Computed values

| compound | space group | case | experiment | theory | remark | computed Eg [eV] |
|---|---|---|---|---|---|---|
| orthorhombic ScNbRu | Pmmm, orthorhombic | - | - | r2SCAN meta-GGA | - | 0.00 |
| rhombohedral Na2InBiCl6 | R3, rhombohedral | - | - | HSE06 hybrid DFT | - | 3.83 |
| triclinic C5H13N3O3 | P-1, triclinic | +2% biaxial strain in the (001) plane | - | DFT-LDA | - | 3.55 |
| cubic CaO | Pm-3m, cubic | at 2 GPa | CaO (Fm-3m) at ambient pressure: optical gap = 6.9 eV (at an unstated temperature) | r2SCAN meta-GGA | - | 3.28 |
| rhombohedral Sr2BiSbO6 | R-3, rhombohedral | at 8 GPa | - | HSE06 hybrid DFT | - | 3.49 |
| triclinic Na2MgZrSeS3 | P1, triclinic | - | - | WC | - | 0.85 |
| trigonal CrSeS | P3m1, trigonal | on the lattice of VSeS | - | HSE06 hybrid DFT | - | 0.00 |
| MnF3 | Pm-3m | spins alternating (001) planes | - | r2SCAN meta-GGA | - | 0.00 |
| C4H5NO4S | P-1 | +1% biaxial strain in the (100) plane | - | HISS | - | 5.39 |
| monoclinic La6SbBi5 | C2/m, monoclinic | -1.5% uniaxial strain along [100] | - | vdW-DF | - | 0.00 |
| TaAsSe | P4/nmm | on the lattice of UAsSe | - | DFT (PBEsol) | - | 0.00 |
| 1T-NbS2 | - | -1% uniaxial strain along [0001] | unstrained NbS2 (2H, P63/mmc): band gap = 0 eV (a metal, no gap) | rev-vdW-DF2 | - | 0.00 |
| C10H2F4O2Se | P-1 | - | - | r2SCANh | - | 3.83 |
| trigonal Li3LaAs2 | P-3m1, trigonal | - | - | r2SCAN meta-GGA | - | 0.81 |
| AgAuAl2O4 | C2 | - | - | HSE06+D3 | doubtful: it relaxed to a cell whose proportions differ from the given one's by over 8% | 3.12 |
| trigonal W2Mo2SeTe7 | P3m1, trigonal | - | - | DFT-LDA | - | 0.38 |